Compound, Symmetry, System, Theory, Remark, Work function Φ [eV], experiment
elemental rhodium, -, "(001) thin film, about 12 Å thick, with Co for the outermost Rh", DFT-PBE, -, 4.39, -
InPbTe2, -, "(110) film, about 13 Å thick ({100} on the underlying cubic axes), with Sn for the outermost Pb", DFT-PBEsol, -, 4.45, -
β-Sn3N4, P63/m, "(0001) surface, 5.2 Å film", DFT-PBE, -, 5.78, -
orthorhombic carbon, #69, "ultrathin sheet, 5 layers", DFT-PBE, -, 4.24, "C (graphene, P63/mmc): work function = 4.34 eV (monolayer, film)"
tetragonal dihafnium silicide, #140, "(101)-oriented surface, 10.0 Å film", DFT (r2SCAN), -, 3.41, -
trigonal SnSTe, #156, "ultrathin sheet, 2 layers", r2SCAN+D3(BJ), -, 5.61, -
rhombohedral HfNbCN, #160, "(112̄0)-oriented surface, 7.9 Å film", r2SCAN+rVV10, -, 3.39, -
Sc₃In, -, "(111) thin film, about 8 Å thick, with Cd for the outermost In", DFT-PBEsol, -, 3.82, -
ZrSnTe₄, -, "neutral vacancy on the Te sublattice (next to 2 Sn and 1 Zr) in a sheet, 36-atom cell", r2SCAN+D3(BJ), -, 5.25, -
cubic actinium dihydride, #225, "(111)-oriented surface, 6.7 Å film", DFT-PBEsol, -, 2.30, -
orthorhombic NbIrSi, #62, "(001)-oriented surface, 10.9 Å film", revPBE, -, 3.97, -
tetragonal Ti₄O₅, #87, "(100)-oriented surface, 6.6 Å film", DFT-PBE, -, 2.34, -
HfSeTe, P3m1, "sheet, 2 layers", optB88-vdW, doubtful, 4.96, -
CuPt-ordered Ga2PAs, R3m, "(11-20) surface, 6.0 Å film", DFT-PBEsol, -, 4.86, -
orthorhombic WCuAl₄, #67, "(110)-oriented surface, 9.0 Å film", r2SCAN+SOC, -, 4.26, -
AuCu3-type YIn₃, #221, "(111)-oriented surface, 10.5 Å film", DFT-PBEsol, -, 4.05, -
D022 TiAl3, I4/mmm, "(100) surface, 3.8 Å film", DFT-PBEsol, -, 4.30, -
CaF2-type cobalt disilicide, -, "(111)-oriented surface, 9.2 Å film", DFT-PBE, -, 5.07, CoSi2 (Fm-3m): work function = 4.4 eV (approximate mid-value of reported values)
orthorhombic Pt₂GeSi, #31, "(100)-oriented surface, 7.3 Å film", DFT-PBE, -, 4.75, -
orthorhombic CoPtGeSi, #26, "(010)-oriented surface, 12.1 Å film", DFT-PBEsol, -, 4.71, -
Zr, -, "(0001) film, about 13 Å thick, with Ti for the outermost Zr", DFT-PBE, -, 3.92, -
Ca2Ag7, Cmcm, "(001) surface, 14.3 Å film", DFT-PBE, -, 3.91, -
L10 NiPt, #123, "(110)-oriented surface, 11.4 Å film", vdW-DF-C09, -, 5.18, -
rhombohedral GaAlSb₂, #160, "(112̄0)-oriented surface, 6.5 Å film", DFT (LDA), -, 5.00, -